First-principles data

According to rigid-ion Morse (force field), Zn₂TiGeO₆ [R3] has a bulk elastic modulus of 219 GPa.
At the GGA-PBEsol level, WSiC₂ [P3m1] shows a bulk elastic modulus of 244 GPa.
At the MACE-MPA-0 (machine-learned potential) level, ZnIn₂GeO₆ [P6̄m2] shows a bulk elastic modulus of 114 GPa.
According to GGA-PBE, Hg₃SSeTe [P3m1] has a bulk elastic modulus of 40 GPa.
At the MACE-MPA-0+D3(BJ) (machine-learned potential) level, SrCaHf₂O₆ [Cmmm] shows a bulk elastic modulus of 164 GPa.
At the PET-MAD-S 1.6 (machine-learned potential) level, ZrAg [P4/mmm] shows a bulk elastic modulus of 105 GPa.
According to PET-OMAD-S (machine-learned potential), ZrNbSi₂ [Pmc2₁] has a bulk elastic modulus of 155 GPa.
At the PET-MAD-S 1.6 (machine-learned potential) level, Ag₅Ti₂F₁₃ [C2/m] shows a bulk elastic modulus of 62 GPa.
According to r2SCAN+rVV10, ZrHfO₄ [I4̄m2] has a bulk elastic modulus of 197 GPa.
At the PET-OMat-S+D3(BJ) (machine-learned potential) level, Cd₂SeTe [R3m] shows a bulk elastic modulus of 43 GPa.
In the lab, MgTiO3 (R-3) shows a bulk modulus of 161 GPa (single crystal, high-pressure single-crystal X-ray diffraction). According to GGA-PBE, ilmenite MgTiO₃ has a bulk elastic modulus of 160 GPa.
At the RPBE level, zinc-blende SnC [F-43m] shows a bulk elastic modulus of 109 GPa.
According to GGA-PBE, CuZnO₂ [R3m] has a bulk elastic modulus of 138 GPa.
As measured, ScN (Fm-3m) has a bulk modulus of 221 GPa (powder, synchrotron XRD in a diamond anvil cell to 53.9 GPa). According to optB86b-vdW, rock-salt ScN has a bulk elastic modulus of 210 GPa.
At the PET-MAD-S 1.6 (machine-learned potential) level, Sn₃GeSi₆ [R3m] shows a bulk elastic modulus of 67 GPa.
According to SevenNet-0 (machine-learned potential), MgH₄As₂O₈ [P1̄] has a bulk elastic modulus of 24 GPa.
Experimentally, BN (zincblende, F-43m) has a bulk modulus of 382 GPa (angle-dispersive XRD). At the MACE-MPA-0 (machine-learned potential) level, rock-salt BN shows a bulk elastic modulus of 323 GPa.
Experimentally, KCl (Fm-3m) has a bulk modulus of 18.2 GPa. At the PET-OMat-S (machine-learned potential) level, B1 KCl shows a bulk elastic modulus of 18 GPa.
According to GGA-PBEsol, In₂PSb [P4̄m2] has a bulk elastic modulus of 52 GPa.
Experiment gives CdTe (F-43m) a bulk modulus of 42.4 GPa (cubic, 298 K). At the GGA-PBEsol level, zinc-blende CdTe [F-43m] shows a bulk elastic modulus of 41 GPa.
At the MACE-MPA-0 (machine-learned potential) level, CdZnO₂ [P3m1] shows a bulk elastic modulus of 106 GPa.
At the DFT-LDA level, GeSSe [P3m1] shows a bulk elastic modulus of 44 GPa.
Experimentally, Ru (P63/mmc) has a bulk modulus of 320.8 GPa (298 K, isothermal). According to GGA-PBE, fcc Ru has a bulk elastic modulus of 312 GPa.
In the lab, LaAs (Fm-3m) shows a bulk modulus of 92 GPa. According to r²SCAN, NaCl-type LaAs has a bulk elastic modulus of 70 GPa.